{"formula": "rhombohedral Rb2NaAs7", "sg": "R3, #146", "xc": "HSEsol", "volume [Å³ per atom]": 33}
{"formula": "orthorhombic ScV2H7", "sg": "Cmcm, #63", "xc": "r²SCAN", "volume [Å³ per atom]": 7}
{"formula": "tetragonal potassium ferrate(V)", "sg": "I-42m, #121", "measured": "K3FeO4 (Pnma): volume = 17.15 Å³/atom (diffraction)", "xc": "r²SCAN", "volume [Å³ per atom]": 19}
{"formula": "rhombohedral LiVF3", "sg": "R32, #155", "xc": "r2SCAN+rVV10", "volume [Å³ per atom]": 10}